Calculated properties

Si (Ia-3, cubic) / DFT (PBE) / bulk modulus B_0: 84 GPa [expt.: bulk modulus = 117 GPa (Si-III (bc8), pressure derivative fixed at 5, compression)]
AlScO3 (Imma, orthorhombic) / MACE-MPA-0 (machine-learned potential) / bulk modulus B_0: 183 GPa [expt.: AlScO3 (GdFeO3-type perovskite, Pnma): bulk modulus = 218 GPa (isothermal, from high-pressure compression)]
SnCs4GeBr12 (R-3m, rhombohedral) / SevenNet-0 (machine-learned potential) / bulk modulus B_0: 8 GPa
cubic perovskite YAlO3 (Pm-3m) / DFT (PBEsol) / bulk modulus B_0: 214 GPa [expt.: YAlO3 (Pnma): bulk modulus = 192 GPa]
Cd2SeTe (R3m, rhombohedral) / Stillinger-Weber (force field) / bulk modulus B_0: 47 GPa
AlB2-type MgB2 (P6/mmm, hexagonal) / r2SCAN meta-GGA / bulk modulus B_0: 153 GPa [expt.: bulk modulus = 143.9 GPa (ceramic, resonant ultrasound spectroscopy)]
ZrN (P63/mmc, hexagonal), lattice fixed to that of TaN / PET-OMAD-S (machine-learned potential) / bulk modulus B_0: 382 GPa [expt.: unstrained ZrN (Fm-3m): bulk modulus = 248 GPa]
Mg2HgS3 (P63mc, hexagonal) / MACE-MPA-0 (machine-learned potential) / bulk modulus B_0: 54 GPa
Ta3W5 (Pmmm) / EAM (force field) / bulk modulus B_0: 261 GPa
Sn3N4 (P31c, trigonal) / PET-OMat-S+D3(BJ) (machine-learned potential) / bulk modulus B_0: 100 GPa [expt.: Sn3N4 (γ, spinel, Fd-3m): bulk modulus = 149 GPa (equation of state)]
HfSi (Cmmm, orthorhombic), lattice fixed to that of TiSi / PET-OMAD-S (machine-learned potential) / bulk modulus B_0: 249 GPa
LiMgC12 (P6/mmm) / PET-MAD-S 1.6 (machine-learned potential) / bulk modulus B_0: 141 GPa
Cd2Pt (Fm-3m, cubic) / DFT (PBEsol) / bulk modulus B_0: 102 GPa
GaIn2N3 (Pm, monoclinic) / PET-OMat-S (machine-learned potential) / bulk modulus B_0: 131 GPa
Mo3ZrN4 (C2/m, monoclinic) / PET-OMat-S (machine-learned potential) / bulk modulus B_0: 267 GPa
wurtzite GaAs / GFN1-xTB (tight binding) / bulk modulus B_0: 55 GPa [expt.: GaAs (F-43m): bulk modulus = 74.8 GPa (single crystal, 300 K, from single-crystal elastic constants)]
Zn4Se3Te (Pmm2) / DFT (PBEsol) / bulk modulus B_0: 61 GPa
CrTiSr2O6 (P4/mmm, tetragonal) / SevenNet-0 (machine-learned potential) / bulk modulus B_0: 150 GPa
MnCr3S4 (P2/m, monoclinic) / PET-OMat-S (machine-learned potential) (remark: not the ground state) / bulk modulus B_0: 90 GPa
Ga4AlAs5 (I-4, tetragonal) / GFN1-xTB (tight binding) / bulk modulus B_0: 51 GPa
Cr2ZnO4 (I41/amd, tetragonal) / DFT (PBEsol) / bulk modulus B_0: 196 GPa [expt.: Cr2ZnO4 (spinel, Fd-3m): bulk modulus = 183.1 GPa]
Al6ZnPd (Pmmm, orthorhombic) / PET-MAD-S 1.6 (machine-learned potential) / bulk modulus B_0: 94 GPa
Sc2HgNaTe4 (P4/mmm, tetragonal) / DFT (PBE) / bulk modulus B_0: 49 GPa
ZrSiC2 (P3m1, trigonal) / r2SCAN meta-GGA / bulk modulus B_0: 167 GPa